First-principles data

- delafossite AgInO2, uniaxially strained by +1% along [11-20]: r²SCANh calculated direct gap Eg,dir 2.377 eV [expt.: unstrained AgInO2 (3-layer polytype, R-3m): smallest direct gap = 3.0 eV (powder, diffuse reflectance)]
- Pb4SnS3Se2 [Imm2], -2% (100) biaxial strain: HSE12s+SOC (remark: doubtful: the gap is so narrow that the bands may be crossed or inverted) calculated direct gap Eg,dir 0.133 eV
- CdPbF6 [R-3], -1.5% (0001) biaxial strain: HSE06 (remark: doubtful: it relaxed to a cell whose proportions differ from the given one's by over 8%) calculated direct gap Eg,dir 4.305 eV, strain energy Es 0.258 meV atom⁻¹, mean in-plane normal stress in the tension-positive convention -0.149 GPa
- GaS [R-3m], uniaxially strained by -3% along [11-20]: LDA+SOC calculated direct gap Eg,dir 1.634 eV [expt.: GaS (3-layer polytype, R-3m): band gap = 2.55 eV (film, room-temperature photoluminescence)]
- RbAlO2 [I-42d]: HSEsol calculated direct gap Eg,dir 5.664 eV
- Ta2Nb2AsN3 [Pmm2]: HSE06 calculated direct gap Eg,dir 0.784 eV
- LuGaO3 [Imma]: r2SCAN calculated direct gap Eg,dir 4.367 eV
- TiIrMgAl [F-43m], at the lattice parameters of TiIrZnAl: HSE06 calculated direct gap Eg,dir 1.932 eV
- BeS [P42/mnm]: RS-DDH calculated direct gap Eg,dir 5.318 eV
- Al6N5P [P31m], +2.4% (0001) biaxial strain: r2SCAN calculated direct gap Eg,dir 3.626 eV
- BaZrO3 [R-3]: rev-vdW-DF2 calculated direct gap Eg,dir 4.355 eV [expt.: BaZrO3 (cubic perovskite, Pm-3m): smallest direct gap = 5.3 eV (Gamma-Gamma)]
- PNO2F6 [Cmmm], at 0.5 gigapascals: HSE06+D3 calculated direct gap Eg,dir 5.427 eV
- ordered Ge0.125Si0.875 [I-42m], +2% (001) biaxial strain: HLE17 calculated direct gap Eg,dir 1.386 eV
- CsAuZnSe2 [Cmme], +3.38% [001]/[100] shear strain: HSE12 calculated direct gap Eg,dir 3.135 eV
- BeZn3Se4 [R3m]: CAM-B3LYP+SOC calculated direct gap Eg,dir 5.193 eV
- MgZn2O3 [P3m1], at 10 gigapascals: PBE0 calculated direct gap Eg,dir 3.844 eV [expt.: MgZn2O3 (alloy, P63mc): band gap = 3.99 eV (film, optical transmission)]
- B6AsP3Sb2 [P1]: HSE12s calculated direct gap Eg,dir 1.496 eV
- CsTlIn2Cl4 [P2/m]: LDA calculated direct gap Eg,dir 2.251 eV
- SnHg2Cd2S5 [Imm2]: DD-PBE0 calculated direct gap Eg,dir 1.109 eV
- Ar [Pm-3n]: RS-DDH calculated direct gap Eg,dir 13.99 eV [expt.: Ar (fcc, Fm-3m): band gap = 14.2 eV]
- ordered InP0.5As0.5 [I-42d]: B3PW91 calculated direct gap Eg,dir 1.097 eV
- K3ClBr2 [P-3m1], at 0.5 GPa: LDA calculated direct gap Eg,dir 4.180 eV
- AlB2N3 [P3m1], +2% biaxial strain in the (11-20) plane, other dimensions held: PBE0 calculated direct gap Eg,dir 6.275 eV
- Ca3N2 [R-3c]: HSE06 calculated direct gap Eg,dir 1.819 eV [expt.: Ca3N2 (α, anti-bixbyite, Ia-3): band gap = 1.55 eV]